Simulation summary

In the lab, unstrained MgCo6Ge6 (P6/mmm) shows a volume of 13.27 Å³/atom (diffraction). Calculations on MgCo$_6$Ge$_6$ (space group #191) ((10-10) plane strained biaxially by -1%) with SevenNet-0 (machine-learned potential) yield a volume of 13.1 Å³/atom.
Calculations on Co7Pd3 (space group P3m1) (-1% uniaxial strain along [1-100]) with PBE yield a volume of 12.4 Å³/atom.
As measured, LiMgPtSn (F-43m) has a volume of 16.36 Å³/atom (diffraction). With PBEsol, we obtain for LiMgPtSn (space group F-43m) a volume of 16.5 Å³/atom.
With PBEsol, we obtain for Li$_2$TaNbSe$_6$ (space group #83) a volume of 22.3 Å³/atom.
Calculations on selenium diiodide (space group #136) with MACE-MPA-0+D3(BJ) (machine-learned potential) yield a volume of 40.6 Å³/atom.
Experimentally, Sr3P2O8 (R-3m) has a volume of 12.76 Å³/atom (300 K, diffraction). With MACE-MPA-0 (machine-learned potential), we obtain for α-Sr3P2O8 (space group R-3m) a volume of 13.3 Å³/atom.
Calculations on WAl$_5$ (space group #182) (uniaxial strain ∥ [0001]: +1.6%) with LAK yield a volume of 15.3 Å³/atom.
With r2SCAN, we obtain for Pb2ZrSnO6 (space group P4/mmm) a volume of 13.9 Å³/atom.